DFT results

MACE-MPA-0 (machine-learned potential) gives GeSi3 (Cm) a V/N of 21.1 Å3/atom. PET-OMat-S (machine-learned potential) predicts that IrNiGe2 (Pmn21) (-1% biaxial strain in the (001) plane) has a V/N of 14.9 Å3/atom. DFT-PBE gives LiPd2Cu (Fm-3m) a V/N of 13.5 Å3/atom. PBE+D3(BJ) gives In4TeSe2S (R3m) a V/N of 29.8 Å3/atom. PET-MAD-S 1.6 (machine-learned potential) gives AuInSTe (R3m) a V/N of 28.1 Å3/atom. DFT (LDA) predicts that CdHgI4 (C2/m) has a V/N of 33.5 Å3/atom. In experiments on Sn (I41/amd), the volume is 27.05 Å³/atom (diffraction). DFT-PBE gives simple cubic elemental tin a V/N of 29.4 Å3/atom. DFT-PBEsol predicts that WTaGeSi3 (Cm) has a V/N of 14.3 Å3/atom. Stillinger-Weber (force field) gives Cd4TeSSe2 (P3m1) a V/N of 28.4 Å3/atom. DFT-PBE predicts that PtCuSn2 (Pnnm) has a V/N of 20.0 Å3/atom. DFT-PBE predicts that Sc4GaN5 (C2/m) (+1% biaxial strain in the (100) plane) has a V/N of 11.4 Å3/atom. DFT (LDA) gives CsHg4As3 (P4/mmm) a V/N of 25.5 Å3/atom. In the lab, GaN (P63mc) shows a volume of 11.52 Å³/atom (diffraction). CHGNet 0.3.0 (machine-learned potential) predicts that zinc-blende gallium(III) nitride has a V/N of 11.7 Å3/atom. DFT-PBEsol predicts that Cd6S5Se (P3m1) (-0.8% (10-10) biaxial strain) has a V/N of 25.0 Å3/atom. DFT-r2SCAN gives Cu3VSeS3 (R3m) a V/N of 20.0 Å3/atom. MACE-MPA-0 (machine-learned potential) gives K4AlTaCl12 (R-3m) (+2.4% (10-10) biaxial strain) (remark: doubtful: it relaxed to a cell whose proportions differ from the given one's by over 8%) a V/N of 32.0 Å3/atom. In the lab, FeS (P4/nmm) shows a volume of 16.98 Å³/atom (diffraction). rVV10 gives mackinawite (ferrous sulfide) a V/N of 16.4 Å3/atom. DFT-r2SCAN predicts that LaBiAl2O6 (P4_2/mcm) (-3% (001) biaxial strain) has a V/N of 10.4 Å3/atom. PET-OMAD-S (machine-learned potential) gives Sc3In3GaN7 (R3m) (+1.5% (0001) biaxial strain) a V/N of 11.8 Å3/atom. PET-MAD-S 1.6+D3(BJ) (machine-learned potential) gives SnGeO4 (P-421m) a V/N of 10.6 Å3/atom. In experiments on ZrO2 (P21/c), the volume is 11.88 Å³/atom (diffraction). DFT-PBEsol gives zirconium oxide (ZrO2) (Pbcn) a V/N of 12.2 Å3/atom. GFN1-xTB (tight binding) predicts that SnSiGe2 (R-3m) has a V/N of 25.6 Å3/atom. DFT-PBE predicts that InGaSTe (Pm) has a V/N of 31.0 Å3/atom. PET-MAD-S 1.6 (machine-learned potential) gives Ti2Nb3N5 (C2/m) (+1% uniaxial strain along [100]) a V/N of 10.3 Å3/atom.